Simulation summary

SrCu9Zn4 (#140) by DFT-r2SCAN -> rigidity modulus 37 GPa, modulus of elasticity 99 GPa
TaC (P63/mmc) by vdW-DF-cx -> magnetic moment 0.0 μ_B/atom
trifluorosulfonium tetrafluoroborate ((SF3)(BF4)) (#36) by BSE on r2SCAN -> S K-edge XLD 2.14 Mb, BSE core-exciton binding energy of the first S K-edge peak 7.7 eV
IrPTe (#29), temperature: 300 by DFT-r2SCAN -> phonon thermal conductivity κph in the direction where it is highest, from the Boltzmann equation with r2SCAN at 300 K 33.90 W/m-K, direction-averaged phonon thermal conductivity of the isotopically pure crystal at 300 K from the Boltzmann transport equation with r2SCAN 34.45 W/m-K, relative weight of four-phonon processes in the scattering of heat-conducting phonons at 300 K (r2SCAN Boltzmann transport) 5.3 %, phonon mean-free-path at a normalised accumulated thermal conductivity of 0.5 at 300 K (Peierls–Boltzmann equation, r²SCAN) 134.1 nm, r2SCAN-BTE κl ∥ a at 300 K 32.17 W/m-K, r2SCAN lattice thermal conductivity κL in the b direction at 300 K from the phonon Boltzmann equation 27.91 W/m-K
RbAg2 (#191) by r2SCAN+rVV10 -> ΔHf 0.2 eV atom⁻¹
Sc4Zr2SiS5 (C2/m) by r2SCAN, from the optical spectrum -> intraband plasma frequency 3.07 eV
BaSr2Nb4O8Te (#11) by DFT-HSE06 -> computed bandgap energy 1.6 eV
Pd5CuBe3 (I4mm) by DFT-r2SCAN -> V/N 12 Å3/atom
zirconium dibromide (ZrBr2) (#194) by HSE06+D3 -> V/N 23 Å3/atom
Ag4Hf3S8 (#212) by DFT-r2SCAN -> magnetic moment 0.0 μ_B/atom
Tl2SrTe2 (#129) by HSE06 with spin-orbit coupling where it matters, over all directions -> electron band mass 0.31 m₀
Ba2Nb5O9 (#123) by DFT-r2SCAN -> magnetic moment 0.0 μ_B/atom
SbSe (#57) by DFT-HSE06 -> computed minimum vertical gap between the valence and conduction bands 0.73 eV
GaAlN2 (P3m1) by r2SCAN+rVV10 -> V/N 11 Å3/atom
ZnSi3ON4 (#12), temperature: 300, grain: 20 by DFT-r2SCAN -> phonon thermal conductivity κph in the direction where it is highest, from the Boltzmann equation with r2SCAN at 300 K 48.24 W/m-K, direction-averaged phonon thermal conductivity of the isotopically pure crystal at 300 K from the Boltzmann transport equation with r2SCAN 35.20 W/m-K, relative weight of four-phonon processes in the scattering of heat-conducting phonons at 300 K (r2SCAN Boltzmann transport) 6.9 %, phonon mean-free-path at a normalised accumulated thermal conductivity of 0.5 at 300 K (Peierls–Boltzmann equation, r²SCAN) 198.3 nm, r2SCAN-BTE κl ∥ a at 300 K 20.74 W/m-K, r2SCAN lattice thermal conductivity κL in the b direction at 300 K from the phonon Boltzmann equation 48.24 W/m-K
Nb9PS8 (#187) by DFT-r2SCAN -> ΔHf -1.1 eV atom⁻¹
BiAlTe (Pnma), temperature: 600, bands: hse06, carriers: electrons, doping: 19 by r2SCAN's bands fitted to HSE06's (with spin-orbit coupling) -> band-gap energy of the bands employed, from HSE06 with spin-orbit coupling (SOC) 0.74 eV
silver metasilicate (Ag2SiO3) (#19) by DFT-r2SCAN -> B0 98 GPa
Ba2Sr3Rh2Pd2Ge4H5F (#44) by DFT-PBEsol -> V/N 19 Å3/atom
TiTa4N6 (#182), (11-22) surface by DFT-PBEsol -> E_surf 2.5 J/m^2
W3O6(P2O7) (#38) by r2SCAN+rVV10 -> ΔHf -2.3 eV atom⁻¹
CuScTe2 (#156) by r2SCAN+rVV10 -> magnetic moment 0.0 μ_B/atom
Sr5Al2Sb6 (#55) by r2SCAN+rVV10 -> ρ_calc 4.80 g/cm^3, energy above the convex hull of competing phases -9 meV atom⁻¹, cohesive energy 3.61 eV atom⁻¹ [experiment: Sr5Al2Sb6 (orthorhombic, Pnma): density 4.83 g/cm³ (X-ray density)]
Y2CS (C2/m) by DFT-HSE06 (remark: the magnetic order is undecided) -> largest local moment 0.24 μ_B, spontaneous magnetization 0.00 T, energy gain of the FM state over the most stable alternative spin configuration -6 meV per magnetic atom
Si4B30As4P (#2) by r2SCAN+rVV10 -> ρ_calc 3.15 g/cm^3, energy above the convex hull of competing phases 18 meV atom⁻¹, cohesive energy 5.94 eV atom⁻¹
AgUS3 (R3c) by r2SCAN with independent particles and HSE06's gap -> polarization anisotropy of the absorption onset 0.06 eV, independent-particle electronic dielectric constant 11.09, maximum theoretical power conversion efficiency (PCE) of a solar absorber layer 30 nm thick 23.4 %, α at λ = 589 nm 27.84 per μm
α-bismuth niobate by r2SCANh (remark: without LO-TO splitting) -> highest-frequency Γ mode without LO–TO splitting 902 1/cm [experiment: highest zone-centre phonon 894 cm⁻¹ (powder, Raman scattering at room temperature)]
Cs2SnTe4 (#62), (301) surface by r2SCAN+rVV10 -> E_surf 0.3 J/m^2
iridium trioxide (IrO3) (#167) by DFT-r2SCAN -> ρ_calc 9.37 g/cm^3, energy above the convex hull of competing phases 110 meV atom⁻¹, cohesive energy 4.52 eV atom⁻¹, DOS at EF 0.44 per eV per atom
2H-WTe2 (P63/mmc) by r2SCAN+D4 -> ρ_calc 9.38 g/cm^3, energy above the convex hull of competing phases 31 meV atom⁻¹ [experiment: WTe2 (Pmn21): density 9.43 g/cm³]
Pt3In2S2 (#166), (0001) surface by DFT-r2SCAN -> vacuum work function 4.6 eV
Ba9La2Ti12O36 (#8), (11-1) surface by DFT-r2SCAN -> E_surf 1.0 J/m^2